First-principles data

MgCuInTe3 [Cm]; HISS; directionally averaged hole effective mass (harmonic mean): 0.331 m_e
Ga2AlP2Sb [#119], P = 3 GPa; GGA-PBEsol (remark: without LO-TO splitting); highest optical phonon frequency at Γ: 434 cm-1
KTlIn2F4 [#6]; GGA-PBEsol; volume per atom: 19 Å^3/atom
RuAgGaAl [#216]; HSE (remark: without LO-TO splitting); highest optical phonon frequency at Γ: 258 cm-1
Au2SnTe3 [#36]; r2SCAN+D3(BJ) (remark: doubtful: the cells may differ in a second way, such as a distortion that only some of them made, so their differences needn't come from the stated change); enthalpy of formation: 0.0 eV atom⁻¹
La2O2Te [P-3m1]; r²SCAN; volume per atom: 23 Å^3/atom [expt.: La2O2Te (I4/mmm): volume = 22.13 Å³/atom (diffraction)]
BaMnWO6 [P312], +2% uniaxial strain along [11-20], other dimensions held; HSE; frequency of the lowest Γ-point optical mode (negative values denote imaginary frequencies): 69.49 cm-1
ordered CrIn0.5Ga0.5O3 [#6]; GGA-PBEsol; vL (polycrystal): 6.569 km/s; isotropic aggregate VS: 3.169 km/s; Debye characteristic temperature from elastic data: 480.7 K